Computed values

monoclinic Pb2CdSeTe2 [#12]; vdW-DF3-opt2; calculated lowest direct bandgap: 0.676 eV
orthorhombic cadmium telluride(010) surface [#61], 13.8 Å thick film; DFT-HSE06; calculated lowest direct bandgap: 2.180 eV [measured: bulk CdTe (β, F-43m): band gap 1.44 eV (300 K)]
rhombohedral Mg2Cd2S3Te(11-20) surface [#160], 4.2 Å thick film; r²SCAN+rVV10; calculated lowest direct bandgap: 2.866 eV
CdGeBr4 [C2/m]; LDA (VWN); calculated lowest direct bandgap: 2.642 eV
orthorhombic ordered Sc0.8Ga0.2N(010) surface [#71], 8.9 Å thick film; optPBE-vdW; calculated lowest direct bandgap: 0.621 eV
InAlAsSb [R3m], (11-20) surface, 4.3 Å film; DFT-r2SCAN; calculated lowest direct bandgap: 1.892 eV
monoclinic alumina(010) surface [#14], 18.0 Å thick film; HSE12s; calculated lowest direct bandgap: 5.226 eV [measured: bulk Al2O3 (α, R-3c): band gap 8.8 eV (300 K)]
InSbSe3 [P3m1], sheet, 1 layer; DFT (LDA); calculated lowest direct bandgap: 1.235 eV [measured: bulk InSbSe3 (Pnma): band gap 0.92 eV (optical measurement)]
tetragonal Mg2Zn3S4Se(100) surface [#119], 3.9 Å thick film; DFT-HSE06; calculated lowest direct bandgap: 3.800 eV
monoclinic Cd3SeTe2(010) surface [#9], 13.5 Å thick film; HISS; calculated lowest direct bandgap: 2.210 eV
tetragonal Tl2HgGeTe4(100) surface [#121], 12.5 Å thick film; N12; calculated lowest direct bandgap: 0.705 eV
tetragonal gallium arsenide(100) surface [#136], 13.8 Å thick film; DFT (LDA); calculated lowest direct bandgap: 0.789 eV [measured: bulk GaAs (sphalerite, F-43m): band gap 1.43 eV (at Γ)]
orthorhombic zinc tantalate(100) surface [#44], 8.4 Å thick film; DFT-HSE06; calculated lowest direct bandgap: 4.875 eV [measured: bulk ZnTa2O6 (Pbcn): band gap 4.36 eV]
monoclinic barium metatantalate(110) surface [#12], 14.3 Å thick film; DFT (LDA); calculated lowest direct bandgap: 4.100 eV [measured: bulk BaTa2O6 (tetragonal, P4/mbm): band gap 3.8 eV]
monoclinic Zr2Sn3Se10 [#12], 2D form, 1-layer-thick film; HSE06+D3; calculated lowest direct bandgap: 1.715 eV
rhombohedral strontium nitride hydride(10-10) surface [#166], 5.4 Å thick film; GW (G0W0@r²SCAN); calculated lowest direct bandgap: 0.895 eV
rhombohedral CaAgF3(11-20) surface [#161], 11.9 Å thick film; DFT-r2SCAN; calculated lowest direct bandgap: 2.760 eV
monoclinic PtSSe [#6], 2D form, 1-layer-thick film; HSE06+D3; calculated lowest direct bandgap: 2.188 eV
tetragonal ordered GaP0.8Sb0.2(100) surface [#82], 13.2 Å thick film; DFT-PBEsol; calculated lowest direct bandgap: 1.067 eV
orthorhombic Pb5SnSe6 [#38], 2D form, 2 ML; r²SCAN+rVV10; calculated lowest direct bandgap: 1.236 eV
KZrSe2F [P21/m], (010) surface, 5.7 Å film; HISS; calculated lowest direct bandgap: 1.774 eV
double perovskite strontium yttrium tantalate; BEEF-vdW; calculated lowest direct bandgap: 4.068 eV [measured: band gap 4.7 eV (powder, diffuse reflectance)]
tetragonal BaAgSF(100) surface [#129], 12.6 Å thick film; HISS; calculated lowest direct bandgap: 2.773 eV
monoclinic RbZnInAs2(100) surface [#12], 13.5 Å thick film; HISS; calculated lowest direct bandgap: 1.157 eV